* rhombohedral PtTe (R-3m, rhombohedral): PBE+D3(BJ) volume per atom 22 Å^3/atom; vs experimental value: volume = 22.65 Å³/atom (diffraction)